Calculated properties

HISS predicts that YZnNiGe2 (I-4m2) has a theoretical bandgap of 0.00 eV.

WC predicts that CoMg4 (Pm-3m) has a theoretical bandgap of 0.00 eV.

HSE gives the (100) surface of D1a TiCu4 (film 11.6 angstroms in thickness) a theoretical bandgap of 0.00 eV.

sX-LDA predicts that the (110) surface of TlCuHfS3 (Cmcm) (film 10.6 angstroms in thickness) has a theoretical bandgap of 1.71 eV.

HSE gives the (100) surface of Ag2CdSiS4 (I-42m) (film 8.3 angstroms in thickness) a theoretical bandgap of 1.12 eV. Experimentally, bulk Ag2CdSiS4 (Pmn21) has a band gap of 2.56 eV (powder, diffuse reflectance).

r²SCAN+SOC predicts that Nb3Pd2Al3 (P-62m) has a theoretical bandgap of 0.00 eV.

HSE predicts that the (100) surface of BeHgS2 (Pna21) (film 16.0 angstroms in thickness) has a theoretical bandgap of 2.70 eV.

PBE0 predicts that Fr8HfZrTe8 (Amm2) has a theoretical bandgap of 3.54 eV.

PBEsol+DMFT gives the (100) surface of TaMnPt2 (I4/mmm) (film 3.9 angstroms in thickness) a theoretical bandgap of 0.00 eV.

PBEsol+SOC predicts that MnIr4 (I4/m) (remark: not the ground state) has a theoretical bandgap of 0.00 eV.

HSE gives the (10-10) surface of cesium calcium iodide (R-3c) (film 10.0 angstroms in thickness) a theoretical bandgap of 4.79 eV.

LDA predicts that Sc2Zr2Se3S3 (Pm) has a theoretical bandgap of 0.00 eV.

HSE predicts that the (100) surface of LaNbPO (P4/nmm) (film 8.0 angstroms in thickness) has a theoretical bandgap of 0.00 eV.

HSE predicts that the (110) surface of MgScAu2 (Fm-3m) (14.0 Å film) has a theoretical bandgap of 0.00 eV.

HSE gives ilmenite lithium niobate a theoretical bandgap of 5.47 eV. Measurements on LiNbO3 (R3c) find a band gap of 4.0 eV (approximate).

HSE gives RhSn4 (Ccce) a theoretical bandgap of 0.00 eV.